Computed values

orthorhombic Ca$_3$MgO$_4$ (space group #65) / r2SCAN+D3(BJ) / ε(0): 16.4; vs expt.: Ca3MgO4 (alloy, Fm-3m): static permittivity 10 (film, 15 nm, capacitance-voltage)